DFT results

r2SCAN predicts that tetragonal chromium arsenate (CrAsO4) in I41md, No. 109 (gap: HSE06, wavelength: 589, thickness: 500) has a computed Kane energy EP of the lowest direct interband transition of 0.00 eV.

PBE predicts that C11b tungsten disilicide has a crystal density of 9.72 g/cm³, an energy above the convex hull of competing phases of -250 meV per atom, a cohesive energy of the solid of 6.18 eV per atom and a total DOS at the Fermi energy of 0.08 per eV per atom. Measurements on it find a density of 9870 kg/m³ (C11b).

r2SCAN+U gives monoclinic Ca1 Cu2 Mn1 O6 in C2/m, No. 12 a crystal density of 4.46 g/cm³ and an energy above the convex hull of competing phases of 50 meV per atom.

r2SCAN gives tetragonal Mn2 V1 in I4/mmm, No. 139 a magnetic moment of 0.00 μB/atom.

r2SCAN gives RbFeS2 in C2 a crystal density of 3.27 g/cm³, an energy above the convex hull of competing phases of 128 meV per atom and a cohesive energy of the solid of 3.76 eV per atom. Measurements on RbFeS2 (C2/c) find a density of 3.21 g/cm³ (X-ray density, X-ray diffraction).

r2SCAN+U gives CoO2 in Ima2 a V/N of 19.6 Å3/atom. Experiment gives CoO2 (Cm) a volume of 10.12 Å³/atom (diffraction).

r2SCAN+U gives rhombohedral Co1 O6 Pt1 Rh2 in R3, No. 146 a V/N of 10.7 Å3/atom.

r2SCAN+D4 gives orthorhombic F2 I2 Ti1 in Immm, No. 71 (nonmagnetic calculation) a crystal density of 4.11 g/cm³.